Calculated properties

Sc$_3$MoN$_4$ (P-1) was studied in r2SCAN, where its calculated bandgap energy equals 0.00 eV. Zr$_3$SnO$_8$ (P-1) was studied in r2SCAN, where its calculated bandgap energy equals 3.84 eV. Within r²SCAN0, CaO is found to have a calculated bandgap energy of 6.43 eV. When it is measured, the band gap is 7.0 eV. Within HSE06, Ca$_3$Ti$_2$O$_7$ (Cmc2$_1$) is found to have a calculated bandgap energy of 4.08 eV. Experiment gives it a band gap of 3.94 eV (single crystal, 300 K, optical absorption). Cd$_4$Te$_2$SeS (I-4) was studied in G0W0 with spin-orbit coupling, where its calculated bandgap energy equals 1.59 eV. HfTa$_2$C$_3$ (P-3m1) was studied in r2SCAN, where its calculated bandgap energy equals 0.00 eV. Within HSE06, MgHg$_2$Te$_3$ (Imm2) is found to have a calculated bandgap energy of 0.94 eV. RbKCO$_3$ (C2/c) was studied in HSE06, where its calculated bandgap energy equals 5.73 eV. Hg5Ga2Te8 (I-4m2) was studied in HSE06, where its calculated bandgap energy equals 0.79 eV. Within HSE06, CuIn$_3$Sb$_2$Te$_2$ (P-4m2) is found to have a calculated bandgap energy of 0.56 eV. Within HSE06, Si(CN2)2 (Pn-3m) is found to have a calculated bandgap energy of 5.56 eV. Gd$_2$ZrO$_5$ (P2$_1$/c) was studied in r2SCAN, where its calculated bandgap energy equals 4.28 eV.